Simulation summary

tetragonal AgCd2GaS4 (I-42m) by hybrid DFT (HSE06) -> theoretical min. direct gap 2.091 eV; vs expt.: AgCd2GaS4 (orthorhombic, Pmn21): optical gap 2.15 eV (300 K)
rhombohedral PtS6SnTi (R3), 2D form, 1 layer by HSE06+D3 (remark: doubtful) -> theoretical min. direct gap 2.070 eV
monoclinic SnTe5 (P2/m), (100) slab, 5.5 Å film by optPBE-vdW (remark: doubtful: the gap is so narrow that the bands may be crossed or inverted) -> theoretical min. direct gap 0.439 eV
tetragonal Mg3Se4Sn (I-42m), (100) slab, 15.4 Å film by hybrid DFT (HSE06) -> theoretical min. direct gap 0.370 eV
monoclinic AsGaNa (C2/m), (001) slab, 21.3 Å film by hybrid DFT (HSE06) -> theoretical min. direct gap 1.135 eV
Cs2AgIrCl6 (Fm-3m), (110) surface, 7.1 Å film by sX-LDA -> theoretical min. direct gap 2.264 eV
monoclinic Cl2HTl (P2_1/m), 2D form, 1 layer by HISS+SOC -> theoretical min. direct gap 4.346 eV
tetragonal BrCl2RbSr (P4/mbm), (100) slab, 7.6 Å film by DFT (r2SCAN) -> theoretical min. direct gap 5.297 eV
orthorhombic ordered Hg0.6Zn0.4Te (Imm2), (010) slab, 11.2 Å film by HSE12s -> theoretical min. direct gap 1.595 eV
orthorhombic AlIn2NP2 (Imm2), (010) slab, 5.9 Å film by HISS -> theoretical min. direct gap 0.728 eV
tetragonal AgC2Rb (P4/mmm), (110) slab, 12.6 Å film by HISS -> theoretical min. direct gap 3.983 eV
monoclinic CdCu2GeS3Te (Cm), (010) slab, 7.9 Å film by HISS+SOC -> theoretical min. direct gap 2.817 eV
orthorhombic ordered In0.2Ga0.8P0.2As0.8 (Imm2), (010) slab, 8.1 Å film by hybrid DFT (HSE06) -> theoretical min. direct gap 1.828 eV
tetragonal Fe4Ge6Hf (I-42m), (001) slab, 8.6 Å film by HISS -> theoretical min. direct gap 0.786 eV
RbHgSbSe3 (P21/c), (001) surface, 4.2 Å film by hybrid DFT (HSE06) -> theoretical min. direct gap 1.945 eV
trigonal BaGaGeH (P3m1), (11-20) slab, 6.5 Å film by DFT (r2SCAN) -> theoretical min. direct gap 0.628 eV
tetragonal O5TaV (P4/n), (100) slab, 10.2 Å film by DFT (PBEsol) (remark: doubtful: the cell's symmetry or starting geometry may have kept it from a lower structure) -> theoretical min. direct gap 1.804 eV
C2N2H5Cl (Cmc21) by GW (G0W0 from r2SCAN) -> theoretical min. direct gap 9.005 eV
In2ZrI6 (R-3), sheet, 4 layers by DFT (LDA) -> theoretical min. direct gap 1.302 eV
tetragonal ordered In0.4Ga0.4Al0.2Sb (I-4m2), (100) slab, 6.7 Å film by HSE12s -> theoretical min. direct gap 0.751 eV
hexagonal calcium nitride chloride (P6_3/mmc), (11-20) slab, 3.6 Å film by HISS -> theoretical min. direct gap 2.209 eV
monoclinic BLaS3 (P2_1/m), (100) slab, 10.0 Å film by hybrid DFT (HSE06) -> theoretical min. direct gap 2.727 eV; vs expt.: bulk BLaS3 (Pna21): band gap 2.9 eV (powder, diffuse reflectance)
4H-lead iodide, 2D form, 1 layer by PBEsol+D3 -> theoretical min. direct gap 2.849 eV; vs expt.: PbI2 (P63mc): optical gap 2.58 eV (nanostructure, 3 layers, 3 nm, 4 K, exciton photoluminescence peak wavelength)
hexagonal ordered Sc2CS0.5Se0.5 (P-6m2), (11-20) slab, 6.9 Å film by HISS+SOC -> theoretical min. direct gap 2.142 eV